compound, symmetry, functional, result, experiment
monoclinic EuCs4Si2Se6, No. 5, PBE, volume 36.4 Å³/atom, -
monoclinic RhAlLi2S4, No. 15, HSE06, calculated band gap 2.63 eV, -
hexagonal VCsBr3, No. 194, r2SCAN+U, spin polarisation of a current along its best direction 0.0 %; largest altermagnetic splitting 0.00 eV; mean altermagnetic splitting 0.000 eV; lead of the best altermagnetic order over the best other -0.5 meV per magnetic atom, -
NbFeSi, Pnma, r²SCAN, density 7.06 g/cm³; energy above competing phases -55 meV/atom; cohesive energy 5.82 eV/atom; states at Fermi level 0.59 per eV per atom, -
Cs4Au2O, I4/mmm, r²SCAN, net magnetic moment 0.00 μB/atom, -
orthorhombic Ru2LaB6, No. 71, PBE, density 7.23 g/cm³; cohesive energy 6.56 eV/atom; states at Fermi level 0.35 per eV per atom, -
monoclinic HgCuS4, No. 10, "a learned potential, on a structure that the potential relaxed and DFT didn't", "volume by a learned potential, on a structure that it relaxed and DFT didn't 18.77 Å³ per atom; formation energy by a learned potential, on a structure that it relaxed and DFT didn't -0.075 eV per atom; energy above rivals by a learned potential, on a structure that it relaxed and DFT didn't 93 meV per atom", -
LiNiO2, C2/m, r2SCAN+U, shear modulus 83 GPa; Young's modulus 207 GPa, -
CsLiCdS2, P3m1, r²SCAN, density 4.01 g/cm³; cohesive energy 3.06 eV/atom, -
orthorhombic Mn2SiO4 (manganese orthosilicate), No. 70, r2SCAN+U, volume 11.3 Å³/atom, Mn2SiO4 (Pnma): volume = 11.62 Å³/atom (diffraction)
tetragonal VNbBa2O6, No. 139, r2SCAN+U, volume 13.3 Å³/atom, -
Cs2LiBr3, I-4m2, DD-r2SCANH with spin-orbit coupling, calculated band gap 7.38 eV, -